compound, symmetry, case, functional, remark, result, experiment
WSSe, -, "sheet, +1.2% biaxial strain in its plane", r²SCAN, without LO-TO splitting, highest zone-center phonon 414 cm⁻¹, -
PtPdAu2, P2/m, [100] axis strained uniaxially by +0.75%, GGA-PBEsol, -, lattice constant a 4.913 Å; lattice constant b 2.809 Å; lattice constant c 13.77 Å; density 18.23 g/cm³; mean distance to the nearest neighbour 2.808 Å; shortest distance from Pd to its first shell of neighbours 2.806 Å, -
AgNiCu2Al4, Pmmm, "+4.5% biaxial strain in the (001) plane, other dimensions held", GGA-PBE, -, "density of states within about 0.2 eV of the Fermi level 0.264 states/eV per atom; energy relative to the unstrained cell 40.98 meV/atom; mean in-plane stress, positive in tension 9.467 GPa", -
cubic perovskite potassium tin iodide, Pm-3m, -, AM05, -, theoretical smallest direct gap 0.306 eV, -
V2AlC MAX phase, P63/mmc, -1% biaxial strain in the (0001) plane, GGA-PBE, -, "density of states within about 0.2 eV of the Fermi level 0.567 states/eV per atom; energy relative to the unstrained cell 2.855 meV/atom; mean in-plane stress, positive in tension -3.620 GPa", -
lautite (CuAsS), Pnma, +2.25% biaxial strain in the (001) plane, GGA-PBEsol, -, longest distance from S to its first shell of neighbours 2.292 Å; strain normal to the (001) plane -2.749 %, -
AuScF4, Cmmm, -, PET-MAD-S 1.6+D3(BJ) (machine-learned potential), without LO-TO splitting, highest zone-center phonon 556 cm⁻¹, -
AgMg2GaSe4, Pmn21, "(010)-plane biaxial strain: +3.6%, cell clamped out of plane", CHGNet 0.3.0 (machine-learned potential), -, "energy relative to the unstrained cell 22.37 meV/atom; mean in-plane stress, positive in tension 3.603 GPa", -
NiGa2O4 (nickel gallate), R3m, [0001] axis strained uniaxially by +0.75%, PET-OMat-S (machine-learned potential), -, "energy relative to the unstrained cell 0.428 meV/atom; uniaxial stress, positive in tension 1.712 GPa", -
WMoSe4, -, two-dimensional crystal, HSEsol, -, theoretical smallest direct gap 1.990 eV, -
NiCoPd, P3m1, -, GGA-PBE, -, volume 12.6 Å³ per atom, -
FeCoNi, Imm2, +1% uniaxial strain along [100], GGA-PBEsol, -, magnetic moment 1.59 μB per atom, "unstrained Fe0.3333Co0.3333Ni0.3333 (alloy, Fm-3m): saturation moment per atom = 1.7 μB (5 K, SQUID magnetometry)"